Q: What does PET-OMAD-S (machine-learned potential) give for tetragonal ordered Ba$_{0.25}$Ca$_{0.75}$MgBiH (space group I4mm, tetragonal)?
A: The V/N is 22.4 Å³ per atom.

Task: estimate the PBEsol result for orthorhombic ordered Si$_{1.5}$Ge$_{0.5}$C (space group Cmc2$_1$, orthorhombic) (+0.5% uniaxial strain parallel to [100]).
Answer: V/N 13.3 Å³ per atom

Task: estimate the optB86b-vdW result for rhombohedral Al$_4$ZnAs$_4$S (space group R3m, rhombohedral).
Answer: V/N 22.6 Å³ per atom

Q: What does HSE06+D3 give for orthorhombic CO$_2$ (space group Pbcn, orthorhombic) (under 4.5 GPa pressure)?
A: The V/N is 11.8 Å³ per atom.
Experiment gives CO2 (Pa-3) at ambient pressure a volume of 14.82 Å³/atom (150 K, diffraction).

Q: What does r²SCAN give for monoclinic ordered Ga$_{0.5}$Al$_{0.375}$In$_{0.125}$As$_{0.75}$Sb$_{0.25}$ (space group Cm, monoclinic)?
A: The V/N is 25.0 Å³ per atom.

Q: What does r2SCAN+D3(BJ) give for GeSSe (space group P2)?
A: The V/N is 24.2 Å³ per atom.

Q: What does SOGGA11 give for orthorhombic Co$_3$Ge (space group Cmcm, orthorhombic) (antiferromagnetic order between adjacent (001) planes)?
A: The V/N is 11.9 Å³ per atom.

Q: What does r²SCAN give for rhombohedral AlNaS$_2$ (space group R$\bar{3}$m, rhombohedral)?
A: The V/N is 21.4 Å³ per atom.

Q: What does PBEsol give for CuCdHgGaSe4 (space group I-4)?
A: The V/N is 24.7 Å³ per atom.

Q: What does PBEsol give for orthorhombic Sn$_2$Fe (space group Fmmm, orthorhombic)?
A: The V/N is 18.1 Å³ per atom.
Experiment gives Sn2Fe (I4/mcm) a volume of 18.97 Å³/atom (diffraction).

Q: What does MACE-MPA-0 (machine-learned potential) give for SrPt4Bi6 (space group C2/c)?
A: The V/N is 28.0 Å³ per atom.

Q: What does rev-vdW-DF2 give for trigonal TiP$_2$O$_6$F$_2$ (space group P$\bar{3}$, trigonal) (under 1.5 GPa pressure)?
A: The V/N is 12.5 Å³ per atom.